Within r²SCAN, ScVCrH7 (Cmcm) is found to have a largest atom-resolved magnetic moment of 2.45 μ_B, a volume magnetization μ_0M of 0.00 T, an absolute spin polarisation at the Fermi level of 0.0 % and an energy advantage of parallel spin alignment over the best alternative arrangement of -88 meV per magnetic atom.
Within r²SCAN, Ti2CuAlB5 (Cmcm) (no spin) is found to have a computed energy gap of 0.00 eV.
Within r2SCAN+U+rVV10, WCl2F3 (Cm) is found to have a computed energy gap of 1.46 eV.
BaNiF4 (Cmc21) was studied in r2SCAN+U, where its largest atom-resolved magnetic moment equals 1.73 μ_B, its volume magnetization μ_0M equals 0.00 T and its energy advantage of parallel spin alignment over the best alternative arrangement equals -31 meV per magnetic atom. Experimentally, it has an ordered moment of 1.96 μB (for Ni, 4.2 K, powder neutron diffraction).
Within r2SCAN+U, Cs2PbMnCl6 (Fm-3m) is found to have an E_form of -1.86 eV/atom.
Within r²SCAN, CaFe2O4-type NaV2O4 is found to have a largest atom-resolved magnetic moment of 1.23 μ_B, a volume magnetization μ_0M of 0.50 T, an absolute spin polarisation at the Fermi level of 100 % and an energy advantage of parallel spin alignment over the best alternative arrangement of 20 meV per magnetic atom.
Within r2SCAN+U, CoVO4 (Imma) is found to have a theoretical density of 5.14 g/cm3 and an energy relative to competing phases of 80 meV per atom.
Within r2SCAN+rVV10, LaAgHgAs2 (P3m1, #156) is found to have an E_form of -0.70 eV/atom.
K7As3 (P-6m2, #187) was studied in HSE, where its computed direct gap E_g^dir equals 0.13 eV, its theoretical density equals 2.33 g/cm3 and its energy relative to competing phases equals 58 meV per atom.
Within r2SCAN+U+rVV10, Fe2BrF5 (P4/nbm, #125) is found to have a volume per atom of 15.8 Å³/atom.
Mo2SF (P-6m2) was studied in GGA-PBE, where its incompressibility equals 172 GPa.
Y2MgCu2 (P4/mbm, #127) was studied in r²SCAN, where its volume per atom equals 21.6 Å³/atom. Experimentally, Y2MgCu2 (P4/mbm) has a volume of 21.76 Å³/atom (diffraction).
ZnCo(PO4)(OH) (P-1) was studied in r2SCAN+U, where its theoretical density equals 3.70 g/cm3 and its energy relative to competing phases equals -7 meV per atom.
filled Re3B-type V3PN was studied in GGA-PBE, where its theoretical density equals 5.90 g/cm3, its energy relative to competing phases equals 5 meV per atom, its cohesive energy per atom equals 5.94 eV/atom and its density of states at the Fermi level equals 0.78 per eV per atom.
Within r²SCAN, Ti2VCo (Fm-3m, #225) is found to have a net spin moment of 0.46 Bohr magnetons per atom.
Within r²SCAN, Ni2AlSi3 (P-4m2, #115) is found to have an E_form of -0.48 eV/atom.
Within r²SCAN, LaNiH7 (P63/mmc, #194) is found to have a volume per atom of 7.2 Å³/atom.
rock salt stannous selenide was studied in HSEsol, where its computed energy gap equals 0.00 eV. In the lab, SnSe (orthorhombic GeSe-type, Pnma) shows a band gap of 0.92 eV.
Within r²SCAN, LaCo2Ni2B4 (P-4) is found to have a largest atom-resolved magnetic moment of 0.88 μ_B, a volume magnetization μ_0M of 0.00 T, an absolute spin polarisation at the Fermi level of 0.0 % and an energy advantage of parallel spin alignment over the best alternative arrangement of -6 meV per magnetic atom.
Within r²SCAN, Mo4BP3 (Cmcm, #63) is found to have a shear modulus of elasticity of 141 GPa and a Young's modulus (Y) of 355 GPa.
CuPO3 (R3, #146) was studied in GGA-PBE, where its E_form equals -1.53 eV/atom.
CsTcH8 (P2/m, #10) was studied in r²SCAN, where its theoretical density equals 3.22 g/cm3, its energy relative to competing phases equals 62 meV per atom and its cohesive energy per atom equals 2.68 eV/atom.
Within r²SCAN, Cs2CeI4Cl2 (I4/mmm) is found to have a volume per atom of 44.4 Å³/atom.
Mn2Ni2P2O (I4/mmm) was studied in r2SCAN+rVV10, where its E_form equals -0.88 eV/atom.